Simulation summary

hcp Mg (#194), (0001) surface, film thickness 20.6 Å
functional: PBE
WF: 3.73 eV
experiment: work function = 3.84 eV (hcp, (0001) face)

InPS4 (#82), germanium dopant on a phosphorus site (Ge_P), 1 out of 5
functional: r²SCAN+D3(BJ)-ATM
substitution energy E_sub: 1.28 eV

AlIn5P2As3Sb (Cm)
functional: rev-vdW-DF2
remark: doubtful: it includes the strain energy of another functional's geometry
mixing enthalpy with respect to Cm In6P2As3Sb and Cm Al6P2As3Sb: 13.85 meV/atom

Cs3RbH4 (Pm-3m)
functional: optB88-vdW
bulk elastic modulus: 11 GPa

GeSiCSn (#156)
functional: PBEsol
a-axis length: 3.708 Å
c: 6.182 Å
ρ: 5.221 g/cc
mean distance to the closest neighbouring atom: 2.103 Å
shortest interatomic distance: 1.909 Å

MgZn5O6 (#146), neutral missing zinc atom (v_Zn) (site 1 of 3), supercell size: 24 atoms, reference: pure elements
functional: PBE
formation energy E_f: 5.38 eV

TaNbVN3 (#143)
functional: r2SCAN
density of states within about 0.4 eV of the Fermi energy: 0.197 states/eV per atom

HgMg4Te5 (#82), (100) surface, film thickness 15.3 Å
functional: r2SCAN
mean distance to the closest neighbouring atom: 2.734 Å
geometric slab thickness excluding atomic radii: 15.49 Å
shortest interatomic distance: 2.643 Å

Ge2SiC (#156), neutral missing germanium atom (v_Ge) (next to 1 C), supercell size: 32 atoms, reference: pure elements
functional: PBE
remark: doubtful: it includes the strain energy of another functional's geometry
formation energy E_f: -1.53 eV

Ga2CS (#8), neutral missing carbon atom (v_C), 32-atom supercell, +3.6% in-plane biaxial strain, (10-10)-oriented in the ordered crystal's frame
functional: HSE06@PBE
computed widest DOS gap near the Fermi level EF: 0.986 eV
computed ε(lowest unoccupied) − ε(highest occupied): 0.535 eV

CsKBr2 (#166)
functional: PBE
hole effective mass mh* harmonically averaged over directions: 1.488 m₀
G_Hill: 6.07 GPa
Young's modulus E in the Hill approximation: 15.52 GPa
c11: 18.85 GPa
c12: 6.81 GPa

LiZn3 (#194)
functional: LAK
density of states within about 0.4 eV of the Fermi energy: 0.221 states/eV per atom

B1 CdS, (110) surface, film thickness 5.7 Å
functional: PET-OMAD-S (machine-learned potential)
E_surf: 0.81 J/m2

Pb2SeS (P4/mmm)
functional: PET-OMAD-S (machine-learned potential)
G_Hill: 23.62 GPa
Young's modulus E in the Hill approximation: 61.22 GPa
mixing enthalpy with respect to Fm-3m PbS and Fm-3m PbSe: 11.08 meV/atom
ν_VRH: 0.296
longitudinal sound velocity vl (polycrystalline): 3.183 km/s
polycrystalline shear wave velocity: 1.713 km/s

InAl4 (#139), (110) surface, film thickness 8.5 Å
functional: PET-OMat-S (machine-learned potential)
E_surf: 0.60 J/m2

hcp Y, (10-11) surface, film thickness 10.9 Å
functional: vdW-DF-C09
computed E_gap: 0.00 eV
experiment: bulk Y (α, P63/mmc): band gap = 0 eV (a metal, no gap)

Na2SnWO6 (#148)
functional: PBEsol
a-axis length: 5.489 Å
c: 13.54 Å

CdZn2O3 (#156), neutral missing oxygen atom (v_O) (next to 4 Zn), supercell size: 24 atoms, reference: pure elements
functional: PBE+D3(BJ)
remark: doubtful: it includes the strain energy of another functional's geometry
formation energy E_f: 3.91 eV

MgMnGe, (001)-oriented film, thickness ~13 Å, Cd replacing the outermost Mg atoms
functional: r2SCAN
computed E_gap: 0.00 eV

γ-P3N5 (#44), (100) surface, film thickness 5.2 Å
functional: PBE0@PBE
computed E_gap: 3.87 eV
experiment: P3N5 (amorphous): optical gap = 5.1 eV (film, approximate value)

orthorhombic PdS2 (#61), (010) surface, film thickness 8.4 Å
functional: r²SCAN+rVV10
E_surf: 0.85 J/m2

CuI (#156), nanosheet, 3-layer
functional: PBE+D3(BJ)
me*: 0.28 m₀

2H-PbI2 (P-3m1), sheet, 3 layers
functional: rVV10
CBM depth below vacuum: 4.09 eV

MnFe (P4/mmm), (110) surface, 8.6 Å film
functional: LDA
remark: doubtful
WF: 4.42 eV

Hf2MoSiC4 (#156), nitrogen dopant on a carbon site (N_C) (next to 1 Hf and 3 Mo), 1 out of 16
functional: PBE
remark: doubtful: it includes the strain energy of another functional's geometry
substitution energy E_sub: -1.77 eV

HfZr3CN3 (#38), neutral nitrogen antisite on the carbon site (N_C), 32 atoms/cell
functional: PBEsol
density of states within about 0.4 eV of the Fermi energy: 0.283 states/eV per atom

FeCo3PtNi3 (#25), iridium dopant on a cobalt site (Ir_Co) (site 2 of 2), doped with 16.7% iridium
functional: LDA
density of states within about 0.4 eV of the Fermi energy: 1.329 states/eV per atom
spin polarisation in the vicinity of the Fermi level: -29.21 %
total spin moment per cell: 17.2 Bohr magnetons
highest spin moment of any atom: 2.589 Bohr magnetons

YGaAl2O6 (R3)
functional: GW (G0W0@PBE)
computed E_gap: 6.08 eV

CaCuP (#194)
functional: revPBE+D3(BJ)
ΔEf: -0.87 eV per atom

α-Zr (#194), (0001) surface, film thickness 10.2 Å
functional: r2SCAN
WF: 4.31 eV
experiment: Zr (P63/mmc): work function = 4 eV

GeSi3O8 (Immm), (010) surface, 9.1 Å film
functional: PBE
CBM depth below vacuum: 4.90 eV

orthorhombic ZnGeN2 (#33), (010) surface, film thickness 9.7 Å
functional: PBEsol
computed E_gap: 1.50 eV
experiment: bulk ZnGeN2 (Pna21): band gap = 3.42 eV (powder)